| compound | symmetry | measured | theory | cell volume per atom [Å³ per atom] |
|---|---|---|---|---|
| C6H6N4O | P21/c | volume 11.00 Å³/atom (298 K, diffraction) | r2SCAN+rVV10 | 10.0 |
| CaGa6Se10 | C2 | - | r2SCAN+rVV10 | 25.6 |
| Ag3CsPr2Te5 | Cmcm | volume 32.10 Å³/atom (293 K, diffraction) | r2SCAN+rVV10 | 32.2 |
| Al5Ca3 | P6_3/mmc | - | DFT-r2SCAN | 23.4 |
| LaMg12 | I4/mmm | - | DFT-r2SCAN | 24.2 |
| Pd3(AsO4)2 | P-1 | - | DFT-r2SCAN | 14.2 |
| Mn3Pd3Pt2 | Cmmm | - | DFT-r2SCAN | 14.8 |
| Ge2Na3PaS6 | C2/m | - | DFT-r2SCAN | 22.0 |
| OZn | I4cm | OZn (P63mc): volume 11.90 Å³/atom (298 K, diffraction) | DFT-r2SCAN | 13.2 |
| MnNdOSb | P4/nmm | - | DFT-r2SCAN | 20.9 |
| Ti6BTe2 | P-62m | - | DFT-r2SCAN | 16.6 |
| Sm(NH2SO3)3·H2O | P-1 | - | r2SCAN+rVV10 | 10.4 |
| S3SiY4 | Pm-3m | - | DFT-r2SCAN | 22.1 |
| Cl2CsCuF | Fmmm | - | r2SCAN+rVV10 | 23.2 |
| CeCoKSe3 | Cmcm | - | r2SCAN+rVV10 | 27.4 |
| As2FeMg2Ru | C2/m | - | DFT-r2SCAN | 16.6 |
| LiMgIn2Br5 | Cmc21 | - | r2SCAN+rVV10 | 28.7 |
| Ag3Ba2InSb4 | P-4m2 | - | r2SCAN+rVV10 | 28.1 |
| CGe2Ta4 | Pbam | - | DFT-r2SCAN | 15.6 |
| Mn2NiPtSb2 | R3m | - | DFT-r2SCAN | 18.5 |
| Ba2HoO6Ru | Fm-3m | volume 14.51 Å³/atom (diffraction) | DFT-r2SCAN | 14.5 |
| MnSb4S7 | C2/m | - | r2SCAN+rVV10 | 23.6 |
| CoNi14Rh | Amm2 | - | DFT-r2SCAN | 10.8 |
| Ag2Cl8RbV | P-1 | - | r2SCAN+rVV10 | 24.4 |
| MgPuRhRu | F-43m | - | DFT-r2SCAN | 17.2 |
| S24Ti13 | P-1 | - | DFT-r2SCAN | 19.3 |
| Ga2Zn | I4/mmm | - | DFT-r2SCAN | 16.6 |
| Au2CaSn | Fm-3m | - | DFT-r2SCAN | 21.6 |
| C12H8Br2N2O2Ru | Pc | - | r2SCAN+rVV10 | 12.8 |
| AgCoInF6 | P-31c | - | r2SCAN+U | 14.7 |
| V4SiC2As | P-6m2 | - | DFT-r2SCAN | 11.5 |
| MnNa2Se6Ti2 | C2/m | - | DFT-r2SCAN | 23.1 |